{"compound": "tetragonal GaP", "space_group": "I-4m2", "system": "Zn substituting for Ga, under +2.4% of biaxial strain in the (001) plane, 1 in 16", "method": "GGA-PBEsol", "length of lattice vector a [Å]": 3.936, "c-axis lattice parameter [Å]": 5.300, "average of the 4 shortest interatomic distances from the doping site [Å]": 2.358, "lattice volume change on a per-atom basis [%]": -0.319}
{"compound": "calcite-type FeBO3", "space_group": "R-3c", "system": "In substituting for Fe, 1 in 8", "method": "GGA-PBEsol", "length of lattice vector a [Å]": 4.649, "c-axis lattice parameter [Å]": 14.49, "average of the 6 shortest interatomic distances from the doping site [Å]": 2.138, "lattice volume change on a per-atom basis [%]": 2.796}
{"compound": "lautite (CuAsS)", "space_group": "Pnma", "system": "Ni substituting for Cu, 1 in 8", "method": "GGA-PBE", "length of lattice vector a [Å]": 11.39, "cell length b [Å]": 3.808, "c-axis lattice parameter [Å]": 5.444, "average of the 4 shortest interatomic distances from the doping site [Å]": 2.231, "lattice volume change on a per-atom basis [%]": -1.112}
{"compound": "trigonal Cs2TiF6", "space_group": "P-3m1", "method": "GGA-PBEsol", "remark": "doubtful", "length of lattice vector a [Å]": 6.150, "c-axis lattice parameter [Å]": 4.997, "measured": "a = 6.213, c = 5.004 Å (295 K, X-ray diffraction)"}
{"compound": "monoclinic Sc2InN3", "space_group": "C2/m", "method": "GGA-PBEsol", "length of lattice vector a [Å]": 13.98, "cell length b [Å]": 3.214, "c-axis lattice parameter [Å]": 6.377, "density [g/cm^3]": 5.886, "⟨dNN⟩ [Å]": 2.228, "conventional-cell β [°]": 103.7}
{"compound": "rhombohedral BiSbFe2O6", "space_group": "R3", "system": "Pb substituting for Fe (6-fold site), 1 in 8", "method": "GGA-PBE", "length of lattice vector a [Å]": 5.718, "c-axis lattice parameter [Å]": 14.69, "average of the 6 shortest interatomic distances from the doping site [Å]": 2.340, "lattice volume change on a per-atom basis [%]": 8.008}
{"compound": "orthorhombic HfO2", "space_group": "Pca2_1", "method": "GGA-PBEsol", "length of lattice vector a [Å]": 5.205, "cell length b [Å]": 4.998, "c-axis lattice parameter [Å]": 5.021, "density [g/cm^3]": 10.70, "⟨dNN⟩ [Å]": 2.054, "mean interatomic distance between hafnium and its 7 nearest neighbouring atoms [Å]": 2.133, "measured": "HfO2 (phase not stated): density 10.1 g/cm³"}
{"compound": "tetragonal CaWO4", "space_group": "I4_1/a", "method": "DFT-LDA", "length of lattice vector a [Å]": 5.152, "c-axis lattice parameter [Å]": 11.01, "density [g/cm^3]": 6.542, "⟨dNN⟩ [Å]": 1.884, "mean interatomic distance between tungsten and its 4 nearest neighbouring atoms [Å]": 1.786, "measured": "a = 5.242, c = 11.372 Å (scheelite, 298 K, X-ray diffraction), density 6.1 g/cm³ (scheelite, single crystal)"}
{"compound": "Pt2GeSi", "space_group": "Pmma", "method": "GGA-PBEsol", "length of lattice vector a [Å]": 4.901, "cell length b [Å]": 4.905, "c-axis lattice parameter [Å]": 5.015, "density [g/cm^3]": 13.52, "⟨dNN⟩ [Å]": 2.488, "minimum interatomic distance [Å]": 2.483}
{"compound": "trigonal SnSTe", "space_group": "P3m1", "system": "As substituting for S (site 1 of 2), 1 in 8", "method": "PBE+D3(BJ)", "length of lattice vector a [Å]": 3.891, "c-axis lattice parameter [Å]": 11.96, "average of the 3 shortest interatomic distances from the doping site [Å]": 2.776, "lattice volume change on a per-atom basis [%]": -1.355}
{"compound": "InAl2P3", "space_group": "I-4m2", "system": "Ge substituting for In, 1 in 5", "method": "GGA-PBEsol", "length of lattice vector a [Å]": 3.940, "c-axis lattice parameter [Å]": 16.76, "average of the 4 shortest interatomic distances from the doping site [Å]": 2.394, "lattice volume change on a per-atom basis [%]": -1.355}
{"compound": "CrOCl", "system": "sheet", "method": "GGA-PBE", "length of lattice vector a [Å]": 3.209, "cell length b [Å]": 3.882, "⟨dNN⟩ [Å]": 2.106, "height difference Δz between the highest and lowest atoms [Å]": 5.099, "mean interatomic distance between chromium and its 4 nearest neighbouring atoms [Å]": 2.016}